Calculated properties

compound & symmetry & system & functional & remark & result & expt. \\
\hline
NbNiAl2 & I-4m2 & Si substituting for Al (site 2 of 2), 1 in 18 & DFT-PBE & doubtful: it includes the strain energy of another functional's geometry & energy of substitution -0.2 eV & - \\
B20 nickel monosilicide & #198 & point defect Cu$_{\mathrm{Ni}}$, Cu doping level: 25% & DFT-r2SCAN & - & lattice parameter along the a axis 4.524 angstrom; mean dopant–neighbour distance over the 7 closest atoms 2.446 angstrom; atomic volume change ΔΩ/Ω$_0$ 3.886 % & - \\
PdAu(10$\bar{1}$0) & #166 & 5.7 Å thick layer & DFT-PBE & - & WF 5.2 eV & - \\
RuFe2Pd & P4/mmm & (110) surface, 6.3 Å film & DFT-PBEsol & not the ground state; doubtful & average DOS within approximately ±0.2 eV of the Fermi level 1.482 states/eV per atom & - \\
WSeTe & - & two-dimensional crystal & DFT-r2SCAN & - & electron affinity 3.4 eV & - \\
RuPdGeSi(100) & #4 & 4.8 Å thick layer & DFT-PBEsol & doubtful: the cells may differ in a second way, such as a distortion that only some of them made, so their differences needn't come from the stated change & E$_{surf}$ 1.5 J/m2 & - \\
Mn$_2$Sb (dimanganese antimonide) & #129 & (100)-oriented surface, 5.8 Å thick layer & SevenNet-l3i5 (machine-learned potential) & not the ground state & E$_{surf}$ 1.3 J/m2 & - \\
SnGeO$_4$ & #113 & - & PBE0@PBE & - & calculated energy band gap 3.5 eV & - \\
NbPbS$_2$ & #194 & point defect Te$_{\mathrm{S}}$, site fraction 1/16 & DFT (LDA) & - & energy of substitution 1.7 eV & - \\
Hg$_3$AsSe$_3$SI & #186 & - & DFT (LDA) & doubtful: it includes the strain energy of another functional's geometry & E$_{form}$ -0.2 eV per atom & - \\
Ga$_2$TeS & - & two-dimensional crystal & HSE06@PBE & doubtful & electron affinity 4.1 eV & - \\
hexagonal cadmium sulfide(10$\bar{1}$0) & - & 14.3 Å thick layer & SevenNet-l3i5 (machine-learned potential) & - & E$_{surf}$ 0.3 J/m2 & - \\
NaCl-type magnesium selenide(001) & - & 10.9 Å thick layer & rSCAN & - & electron affinity 3.1 eV & - \\
cubic copper nitride & - & neutral point defect V$_{\mathrm{Cu}}$, Cu-rich case, periodic cell with 32 atoms & DFT-PBEsol & - & ΔE$_f$ 0.5 eV & - \\
GaAlN2 & Pmc21 & (010) surface, 5.4 Å film & DFT-PBE & - & ionisation energy 5.8 eV & - \\
alpha-titanium tribromide & - & - & PBE+D3(BJ) & - & average DOS within approximately ±0.4 eV of the Fermi level 0.669 states/eV per atom; DOS spin polarization near E$_F$ 95.26 %; maximum atom-resolved spin moment 0.809 μB & - \\
Sn2Si3Ge5 & C2 & - & DFT-PBEsol & - & calculated width of the largest electronic gap close to E$_F$ 0.423 eV; calculated occupied-unoccupied gap 0.423 eV & - \\
4H-silicon carbide & #186 & point defect Al$_{\mathrm{Si}}$ (site 2 of 2), site fraction 1/16 & DFT-r2SCAN & - & energy of substitution 1.7 eV & - \\
alpha-tungsten trioxide(100) & #130 & 5.3 Å thick layer & DFT-PBEsol & - & electron affinity 5.9 eV & WO3 (P21/c): electron affinity = 6.4 eV \\
alpha-CsPbI3 & Pm-3m & - & SCAN & - & volume 50 A^3/atom & CsPbI3 (Pnma): volume = 44.39 Å³/atom (293 K, diffraction) \\
Zr4AuP & P4/mcc & (101) surface, 4.1 Å film & DFT-PBE & - & average DOS within approximately ±0.2 eV of the Fermi level 1.036 states/eV per atom & - \\
Sn$_2$SiGe(110) & #44 & H-capped slab of thickness 4.1 Å & DFT-PBE & - & ionisation energy 5.7 eV & - \\
NbW$_2$CrP$_2$ & #99 & - & DFT-PBE & - & volume 15 A^3/atom & - \\
Si (silicon) & - & (111)-oriented surface, H-capped slab of thickness 9.4 Å & HSE06@PBE & - & ionisation energy 5.2 eV & - \\
GeSi$_5$N$_8$ & #6 & - & DFT-r2SCAN & - & lattice parameter along the a axis 7.659 angstrom; cell parameter along the b axis 2.934 angstrom; c lattice constant 7.684 angstrom & - \\
Na$_2$Au$_2$TeSe(010) & #38 & 9.3 Å thick layer & MACE-MPA-0 (machine-learned potential) & doubtful & E$_{surf}$ 0.1 J/m2 & - \\
In2Ga2AlSb2As3 & Cm & - & DFT-PBE & - & mean nearest-neighbour (NN) distance of antimony for a coordination number of 4 2.721 angstrom; mean nearest-neighbour (NN) distance of arsenic for a coordination number of 4 2.596 angstrom & - \\
WMoSTe$_3$ & #26 & - & rev-vdW-DF2 & - & lattice parameter along the a axis 3.437 angstrom; cell parameter along the b axis 5.943 angstrom; c lattice constant 13.97 angstrom; crystallographic density D$_x$ 8.083 g cm⁻³; nearest-neighbor distance averaged over all atoms 2.575 angstrom; mean interlayer spacing ⟨d⟩ 6.987 angstrom & - \\
Fe5CoRhPd3 & P4mm & - & PET-OMat-S (machine-learned potential) & - & Voigt–Reuss–Hill shear modulus 61.23 GPa; Young's modulus E in the Hill approximation 161.9 GPa; max. Γ phonon freq. (computed cell) 242.9 cm-1; mixing enthalpy with respect to P4/mmm Fe$_5$Co$_2$Pd$_3$ and P4/mmm Fe$_5$Rh$_2$Pd$_3$ -0.096 meV/atom & - \\
CsCl-type MgRh(110) & - & 11.0 Å thick layer & DFT (LDA) & doubtful: it includes the strain energy of another functional's geometry & E$_{surf}$ 1.8 J/m2 & - \\
SnPb$_2$S$_3$(110) & #139 & 6.0 Å thick layer & SevenNet-l3i5 (machine-learned potential) & - & E$_{surf}$ 0.1 J/m2 & - \\
MoSi2-type FeAl$_2$(001) & - & 12.7 Å thick layer & DFT-PBE & doubtful: it includes the strain energy of another functional's geometry & E$_{surf}$ 1.5 J/m2 & - \\